According to PBE+D3(BJ), a free-standing 2D crystal of InSb₂Se₄Br (C2/m) (layer count 1) has a formation energy of -0.34 eV atom⁻¹. According to DFT (PBEsol), a neutral B interstitial in C15b CaMgNi₄ (24-atom supercell) has a mean density of states in a window of roughly ±0.4 eV centred on E_F of 0.804 states/eV per atom. According to PET-OMat-S (machine-learned potential), ordered Hf₀.₅Ti₀.₅O₂ (I4₁/a) has a mean atomic volume of 10.8 Å3/atom. At the DFT (PBE) level, the (11-20) surface of ZrNbN2 (P-6m2) (9.2 Å film) shows a surface energy σ of 2.29 J/m^2. At the DFT (PBE) level, In₂CTe (112̄0) (R3m) (slab thickness = 4.0 Å) shows a ⟨d_NN⟩ of 2.317 Å, a distance between the top and bottom atomic planes of the slab of 2.679 Å and a minimum atomic pair distance r_min of 2.132 Å. At the MACE-MPA-0 (machine-learned potential) level, ScGaO₃ (R3c) shows a mean atomic volume of 11.0 Å3/atom. According to PBE+D3, the (11-20) surface of AgCuCl2 (P3m1) (7.9 Å film) has an E_vac − E_VBM of 5.45 eV. According to hybrid DFT (HSE06), CdZnSeTe (R3m) has a calculated energy band gap of 1.70 eV. At the DFT (LDA) level, WC-type niobium nitride (112̄0) (slab thickness = 5.9 Å) shows a mean density of states in a window of roughly ±0.2 eV centred on E_F of 0.628 states/eV per atom. At the HSE06@PBE level, a neutral O vacancy (site 1 of 2) in LuSi2TaO8 (I-4) (24-atom cell) shows a calculated width of the largest electronic gap close to E_F of 2.926 eV and a calculated HOMO-LUMO energy gap ΔE_HL of 2.926 eV. At the SevenNet-0 (machine-learned potential) level, BaSiN₂ (Cmce) shows a formation energy of -1.19 eV atom⁻¹. According to DFT (PBEsol), a (111) film of Fe (about 8 Å thick, with Ru for the outermost Fe) has a work function of 5.18 eV. At the RPBE level, the (110) surface of TaWMo (Fmm2) (3.9 Å film) shows a work function of 3.69 eV. At the DFT (PBEsol) level, the (100) surface of GaBi (P4/nmm) (7.0 Å film) shows a work function of 4.14 eV. At the DFT (PBE) level, a Zn atom occupying a Zr lattice site in ZrHg₃ (Pm3̄m) (1 out of 8) shows a mean density of states in a window of roughly ±0.4 eV centred on E_F of 0.637 states/eV per atom. According to DFT (r2SCAN), copper (Cu) (Fm3̄m) has a mean atomic volume of 11.5 Å3/atom. In the lab, Cu (Fm-3m) shows a volume of 11.83 Å³/atom (diffraction). At the PET-OMat-S (machine-learned potential) level, a Pb atom occupying a Ba lattice site (site 1 of 2) in Ba₃HfZr₂O₉ (P4/mmm) (1 out of 6) shows a ΔE_sub of 4.00 eV. According to r²SCAN+rVV10, the (001) surface of Mo (Im-3m) (11.0 Å film) (remark: doubtful: it includes the strain energy of another functional's geometry) has a surface energy σ of 3.89 J/m^2. In the lab, Mo (bcc, Im-3m) shows a mean surface energy of 2.2 J/m². At the DFT (PBEsol) level, the (010) surface of In2Ga (Fmmm) (9.5 Å film) shows a work function of 3.99 eV. At the DFT (PBEsol) level, neutral Li on the Zr site in LiYHfZr (P3m1) (36-atom supercell, elemental reference states) shows a formation energy E_f of 0.86 eV. According to DFT (PBEsol), In substituting for Zn in Cd2ZnS2Se (P3m1) (1 in 4) (remark: doubtful) has a total magnetic moment per cell of 0.108 μ_B and a maximum atom-resolved spin moment of 0.036 μ_B. According to PET-OMAD-S (machine-learned potential), W₂MoGeSi₅ (010) (Cm) (slab thickness = 4.6 Å) has a surface energy σ of 2.12 J/m^2. At the optB88-vdW level, a neutral S monovacancy (site 3 of 5) in Pt₃SeS₅ (P3m1) (36-atom supercell, elemental reference states) (remark: doubtful: it includes the strain energy of another functional's geometry) shows a formation energy E_f of 1.89 eV. At the DFT (PBEsol) level, Al₆PSb₃As₂ (Pm) shows a formation energy of -0.25 eV atom⁻¹. At the DFT (r2SCAN) level, neutral Ru on the Pt site in Ru₃Pt (Imm2) (36-atom supercell) shows a mean density of states in a window of roughly ±0.4 eV centred on E_F of 1.024 states/eV per atom. At the DFT (PBEsol) level, HfTiSi2 (P21/m) shows a minimum atomic pair distance r_min of 2.405 Å. At the RPBE level, neutral Zr on the Sr site in Sr₂ZrSnO₆ (I4/m) (30-atom supercell) (remark: doubtful) shows a total magnetic moment per cell of 0.200 μ_B and a maximum atom-resolved spin moment of 0.031 μ_B. At the WC level, titanium monosilicide (TiSi) (Cmmm) (at a (100) biaxial strain of +1.2%) shows a mean density of states in a window of roughly ±0.4 eV centred on E_F of 0.607 states/eV per atom. According to DFT (PBEsol), a (001)-cut slab of CdIn₂ (≈8-Å-thick layer, film plane {111} in the underlying cubic frame, outermost In exchanged for Sn) has a work function of 4.05 eV. At the DFT (PBEsol) level, Ca2SnPCl3 (P4/mmm) shows an a of 5.737 Å and a c-axis length of 5.550 Å. At the DFT (LDA) level, a vanadium atom occupying a Ti lattice site in ordered Hf₀.₅Ti₀.₅S₂ (P3m1) (1 out of 4) shows a total magnetic moment per cell of 1 μ_B and a maximum atom-resolved spin moment of 0.843 μ_B. According to GLLB-SC, a free-standing 2D crystal of InGaSeTe (Cm) (layer count 1) has a directional harmonic mean hole mass ⟨1/m_h*⟩⁻¹ of 0.247 m₀.